Calculated properties

Formula & Space group & System & measured & Method & Remark & Volume [Å³ per atom] \\
\hline
ordered HfSn₀.₅Si₀.₅O₄ & I4̄m2, No. 119 & - & - & GGA-PBE & - & 12.2 \\
CaPbTi2O5S & Amm2 & at 10 GPa & - & GGA-PBE & - & 13.7 \\
Bi4S3Te3 & R3m & +1% biaxial strain in the (0001) plane & - & PBE+D3(BJ) & - & 29.4 \\
FeCo₄Ni₃ & P4̄m2, No. 115 & - & - & GGA-PBEsol & - & 10.5 \\
InAl3C3 & P-6m2 & -1% uniaxial strain along [0001] & - & PET-MAD-S 1.6 (machine-learned potential) & - & 13.6 \\
TiMoRu₃Co₃ & P4mm, No. 99 & - & - & r²SCAN & - & 12.7 \\
Ru₃NiSi₄ & R3, No. 146 & - & - & GGA-PBE & - & 12.8 \\
8H-ZnS & - & biaxial ε∥ = -3%, (0001) plane & unstrained ZnS (8-layer polytype, P63mc): volume = 19.71 Å³/atom (diffraction) & GGA-PBEsol & - & 18.5 \\
La₂ScAlO₆ & Fm3̄m, No. 225 & - & - & GGA-PBEsol & - & 11.8 \\
argutite (GeO₂) & - & biaxial ε∥ = +0.8%, (001) plane & unstrained GeO2 (P42/mnm): volume = 9.21 Å³/atom (diffraction) & GGA-PBE & - & 9.9 \\
Hf₃Ni₂Si₃ & Cmcm, No. 63 & - & volume = 15.35 Å³/atom (diffraction) & GGA-PBE & - & 15.3 \\
hexagonal ZnSe & - & biaxial ε∥ = -1.5%, (0001) plane & unstrained ZnSe (P63mc): volume = 22.39 Å³/atom (diffraction) & PET-MAD-S 1.6 (machine-learned potential) & - & 22.3 \\
Zr4Co7Ge6 & Im-3m & - & - & GGA-PBE & - & 14.4 \\
HgSiF₆ & P4/mmm, No. 123 & - & - & DFT-LDA & - & 17.4 \\
Ga₆Te₂Se₃S & Cm, No. 8 & - & - & r²SCAN+D3(BJ) & - & 26.4 \\
FeNiP₂I₂ & Pm, No. 6 & at p = 6 GPa & - & SevenNet-l3i5 (machine-learned potential) & - & 17.1 \\
Mn2As & P4/nmm & - & volume = 14.86 Å³/atom (diffraction) & PET-OMat-S (machine-learned potential) & - & 13.9 \\
Ag2CuSn & Pmm2 & -0.5% uniaxial strain along [001] & - & DFT-LDA & - & 16.5 \\
Li2TaNbO6 & Fm-3m & - & - & r²SCAN & - & 12.2 \\
SrIr2 & Fd-3m & - & - & r²SCAN & - & 19.1 \\
Si5GeP8 & Cc & - & - & GGA-PBEsol & - & 20.1 \\
ScCuOTe & Pmm2, No. 25 & - & - & SevenNet-0 (machine-learned potential) & doubtful: it relaxed to a cell whose proportions differ from the given one's by over 8% & 18.7 \\
YAlN₂ & I4₁/amd, No. 141 & - & - & SevenNet-l3i5 (machine-learned potential) & - & 12.0 \\
CoNiIn & P3m1, No. 156 & - & - & PET-OMat-S (machine-learned potential) & - & 13.9 \\